r²SCAN predicts that Ni2SrP2 (I4/mmm) has a bulk modulus of 81 GPa. r2SCAN+rVV10 gives NbTl2CsS4 (I-42m) a computed band-gap energy of 2.65 eV. Experiment gives K5Te3 (I4/m) a volume of 38.71 Å³/atom (diffraction). GGA-PBE predicts that K5Te3 (I4/m) has a mean atomic volume of 39.0 A^3/atom. HSE06+D3 gives ordered Mg2.5Zn0.5Bi2 (P3m1) a mean atomic volume of 25.4 A^3/atom. r²SCAN predicts that Al5Cu3Y4 (C2/m) has a ΔEf of -0.46 eV per atom. r²SCAN gives Nb3Ba2KO10 (I-4m2) a ΔEf of -3.03 eV per atom. r²SCAN predicts that Cu6GdO8Cl (Fm-3m) (remark: the magnetic order is undecided) has a maximum on-site magnetic moment of 6.84 μB, a magnetisation μ0M of 0.18 T, a magnitude of the spin polarization at the Fermi level of 91 % and a magnetic energy difference ΔE = E_other − EFM (lowest-energy other order) of -3 meV per magnetic atom. r2SCAN+rVV10 predicts that Pd2K10S7 (P-1) has a ρ of 2.60 g/cm³ and an E_coh per atom of 3.18 eV per atom. PBEsol+DMFT at 600 K predicts that La2NiAlO6 (P21/c) has a proportion of states on the magnetic ions at that gap's poorer edge of 10 %. r²SCAN gives AlInMgF6 (F-43m) a ΔEf of -3.32 eV per atom. r2SCAN linear response gives Fe2Se5 (Cmm2) a spin-wave bandwidth (linear response) of 227 meV, a θCW (linear response) of -1881 K, a spin-wave velocity (linear response) of 95.5 km/s and a mean-field T_N from linear-response exchange constants of 1751 K. r²SCAN gives La2SbO2 (I4/mmm) a mean atomic volume of 23.1 A^3/atom. an optimally tuned hybrid (PBE-based) predicts that Tl4SiS4 (Cc) has a tuned SR EXX fraction of 24.9 % and a Wannier function spread (tuning orbital) of 2.45 Å². r²SCAN predicts that BaPt2O4 (P-1) has a ρ of 9.75 g/cm³, a signed distance to the hull of all other phases (positive above) of -35 meV/atom, an E_coh per atom of 4.96 eV per atom and a density of states at the Fermi level of 0.32 per eV per atom. r²SCAN predicts that VCO3 (R-3c) has a ΔEf of -1.85 eV per atom. r2SCAN+rVV10 gives InTlI2 (Pmma) a net magnetic moment μ of 0.00 μB/atom. r2SCAN+rVV10 gives NiCuLiF6 (R-3) a net magnetic moment μ of 0.00 μB/atom. r²SCAN gives CoK2H7 (P63mc) a q_Bader(H) of -0.29 e. r2SCAN+rVV10 predicts that BiSnEu (I41/amd) has a shear modulus μ of 17 GPa and a tensile modulus of 46 GPa. r²SCAN predicts that Mn2LaKGe2 (P4/nmm) has a mean atomic volume of 24.4 A^3/atom. r2SCAN+rVV10 predicts that ZrPt2S6 (P-31m) has a ΔEf of -0.80 eV per atom. HSE06 predicts that YLiSe2 (R-3m) has a computed band-gap energy of 2.34 eV. r²SCAN gives PbAgCa (P-6m2) a net magnetic moment μ of 0.00 μB/atom. GGA-PBE gives half-Heusler MnPtSn (F-43m) a ΔEf of -0.30 eV per atom. r²SCAN predicts that mazorite (barium phosphate) has a net magnetic moment μ of 0.00 μB/atom. r2SCAN+rVV10 gives NaCoSeCl (P4/nmm) a mean atomic volume of 20.9 A^3/atom. r2SCAN+rVV10 gives K2TaNbSe6 (Cm) a ΔEf of -1.09 eV per atom. r2SCAN+U gives CrSbF8 (C2/c) (remark: the magnetic order is undecided) a maximum on-site magnetic moment of 2.42 μB, a magnetisation μ0M of 0.20 T and a magnetic energy difference ΔE = E_other − EFM (lowest-energy other order) of 0.0 meV per magnetic atom. r²SCAN gives cesium periodate (I41/amd) a ΔEf of -0.71 eV per atom. r2SCAN+D4 predicts that half-Heusler BiRhHf has a ΔEf of -0.73 eV per atom. GGA-PBE gives VMnOsSi (F-43m) a mean atomic volume of 12.4 A^3/atom. r²SCAN predicts that Cs2LiCr(CN)6 (Fm-3m) has a ρ of 2.56 g/cm³, a signed distance to the hull of all other phases (positive above) of 159 meV/atom and an E_coh per atom of 5.30 eV per atom.